{"formula": "monoclinic CuPb2As3", "sg": "Cc", "xc": "DFT (PBEsol)", "remark": "without LO-TO splitting", "highest optical phonon frequency at Γ [cm-1]": 246}
{"formula": "AlIn2Se2O2", "sg": "C2/m", "xc": "DFT (PBEsol)", "remark": "without LO-TO splitting", "highest optical phonon frequency at Γ [cm-1]": 572}
{"formula": "tetragonal Zr2SiAsTe2", "sg": "P-4m2", "case": "(001) plane strained biaxially by +2.25%, remaining dimensions unchanged", "xc": "HSE06+D3(BJ)", "remark": "without LO-TO splitting", "highest optical phonon frequency at Γ [cm-1]": 351}
{"formula": "Pt2Se3Te", "sg": "P3m1", "case": "+2% uniaxial strain along [1-100]", "xc": "r2SCAN+D3(BJ)", "remark": "without LO-TO splitting", "highest optical phonon frequency at Γ [cm-1]": 220}
{"formula": "chalcopyrite AgGaTe2", "case": "-1.5% (110) biaxial strain", "xc": "DFT (PBEsol)", "remark": "without LO-TO splitting", "highest optical phonon frequency at Γ [cm-1]": 206}
{"formula": "BaIn2Ga2", "sg": "I4/mmm", "case": "+3.6% biaxial strain in the (110) plane, other dimensions held", "xc": "DFT (PBEsol)", "remark": "without LO-TO splitting", "highest optical phonon frequency at Γ [cm-1]": 182}
{"formula": "MgGa2GeN4", "sg": "I-42m", "case": "-1.5% uniaxial strain along [001], other dimensions held", "xc": "HSE06 hybrid DFT", "remark": "without LO-TO splitting", "highest optical phonon frequency at Γ [cm-1]": 758}
{"formula": "rhombohedral NaZr2BiTe2", "sg": "R-3m", "case": "under 4.5 GPa", "xc": "PET-OMAD-S (machine-learned potential)", "remark": "doubtful: it relaxed to a cell whose proportions differ from the given one's by over 8%; without LO-TO splitting", "highest optical phonon frequency at Γ [cm-1]": 235}
{"formula": "orthorhombic Zr4IrCu", "sg": "Cmmm", "xc": "DFT (PBEsol)", "remark": "without LO-TO splitting", "highest optical phonon frequency at Γ [cm-1]": 230}
{"formula": "tetragonal AgCuHgGeSe4", "sg": "I-4", "case": "+1% (100) biaxial strain", "xc": "DFT (PBEsol)", "remark": "without LO-TO splitting", "highest optical phonon frequency at Γ [cm-1]": 254}
{"formula": "La2PAs", "sg": "R-3m", "xc": "PET-OMAD-S (machine-learned potential)", "remark": "without LO-TO splitting", "highest optical phonon frequency at Γ [cm-1]": 215}
{"formula": "monoclinic RbKAuSb", "sg": "P21/m", "xc": "BEEF-vdW", "remark": "without LO-TO splitting", "highest optical phonon frequency at Γ [cm-1]": 157}
{"formula": "tetragonal LiLa2AuO2Se2", "sg": "P-4m2", "xc": "r2SCAN+D3(BJ)-ATM", "remark": "without LO-TO splitting", "highest optical phonon frequency at Γ [cm-1]": 443}
{"formula": "tetragonal NaPN2", "sg": "I-42d", "case": "using the CuPN2 cell parameters", "xc": "GAM", "remark": "without LO-TO splitting", "highest optical phonon frequency at Γ [cm-1]": 1186}
{"formula": "trigonal Sc2HfIr2", "sg": "P-3m1", "xc": "r2SCAN meta-GGA", "remark": "without LO-TO splitting", "highest optical phonon frequency at Γ [cm-1]": 260}
{"formula": "orthorhombic TiGeSi2O8", "sg": "Immm", "xc": "r2SCAN meta-GGA", "remark": "without LO-TO splitting", "highest optical phonon frequency at Γ [cm-1]": 909}
{"formula": "monoclinic Zr2CoNi", "sg": "P21/m", "case": "+0.5% (001) biaxial strain", "xc": "EAM (force field)", "remark": "doubtful: it relaxed to a cell whose proportions differ from the given one's by over 8%; without LO-TO splitting", "highest optical phonon frequency at Γ [cm-1]": 274}
{"formula": "cubic BaPdF6", "sg": "Fm-3m", "xc": "DFT (PBEsol)", "remark": "without LO-TO splitting", "highest optical phonon frequency at Γ [cm-1]": 595}
{"formula": "orthorhombic LaZn2GaAl", "sg": "Imm2", "xc": "DFT (PBEsol)", "remark": "without LO-TO splitting", "highest optical phonon frequency at Γ [cm-1]": 269}
{"formula": "rhombohedral CaCdAsCl", "sg": "R-3m", "xc": "rVV10", "remark": "without LO-TO splitting", "highest optical phonon frequency at Γ [cm-1]": 229}
{"formula": "triclinic Al3GaO4", "sg": "P1", "case": "under uniaxial strain of +2.4% in the [001] direction, other dimensions fixed", "xc": "DFT (PBEsol)", "remark": "without LO-TO splitting", "highest optical phonon frequency at Γ [cm-1]": 705}
{"formula": "trigonal Cd2ZnS2Te", "sg": "P3m1", "xc": "DFT (PBEsol)", "remark": "without LO-TO splitting", "highest optical phonon frequency at Γ [cm-1]": 294}
{"formula": "hexagonal Mo2RhC", "sg": "P63/mmc", "xc": "DFT (PBEsol)", "remark": "without LO-TO splitting", "highest optical phonon frequency at Γ [cm-1]": 675}
{"formula": "PbFe2S4", "sg": "I4/m", "xc": "HSE03", "remark": "without LO-TO splitting", "highest optical phonon frequency at Γ [cm-1]": 390}
{"formula": "trigonal Ba2ZnH6", "sg": "P-3m1", "case": "+2.4% (0001) biaxial strain", "xc": "DFT (PBEsol)", "remark": "without LO-TO splitting", "highest optical phonon frequency at Γ [cm-1]": 1168}
{"formula": "orthorhombic CaSn2Se3", "sg": "Immm", "case": "[001]–[010] shear strain: +2.25%", "xc": "HSE06 hybrid DFT", "remark": "doubtful: the cells may differ in a second way, such as a distortion that only some of them made, so their differences needn't come from the stated change; without LO-TO splitting", "highest optical phonon frequency at Γ [cm-1]": 183}
{"formula": "tetragonal NiAgIn4", "sg": "P4/mmm", "case": "under 6 GPa", "xc": "PET-OMat-S (machine-learned potential)", "remark": "without LO-TO splitting", "highest optical phonon frequency at Γ [cm-1]": 205}
{"formula": "cubic Mg2Cu6B", "sg": "Fm-3m", "xc": "DFT-LDA", "remark": "without LO-TO splitting", "highest optical phonon frequency at Γ [cm-1]": 602}
{"formula": "Pd2In3", "sg": "P-3m1", "case": "+2% uniaxial strain along [11-20]", "xc": "DFT (PBEsol)", "remark": "doubtful: the k-mesh, or the interpolation on it, may be too coarse; without LO-TO splitting", "highest optical phonon frequency at Γ [cm-1]": 183}
{"formula": "LiScPb2O6", "sg": "R3", "case": "+1.6% uniaxial strain along [11-20]", "xc": "r2SCAN meta-GGA", "remark": "without LO-TO splitting", "highest optical phonon frequency at Γ [cm-1]": 585}
{"formula": "cubic SrCa3Rh", "sg": "Pm-3m", "xc": "PET-OMAD-S (machine-learned potential)", "remark": "without LO-TO splitting", "highest optical phonon frequency at Γ [cm-1]": 201}
{"formula": "tetradymite-type Bi2Te2Se", "sg": "R-3m", "case": "+3.6% shear strain between [11-20] and [1-100]", "xc": "PET-MAD-S 1.6+D3(BJ) (machine-learned potential)", "remark": "without LO-TO splitting", "highest optical phonon frequency at Γ [cm-1]": 151, "observed": "unstrained Bi2Te2Se (ordered tetradymite, quintuple layers Te-Bi-Se-Bi-Te, R-3m): highest zone-centre phonon = 154.6 cm⁻¹ (single crystal, 10 K, Raman scattering)"}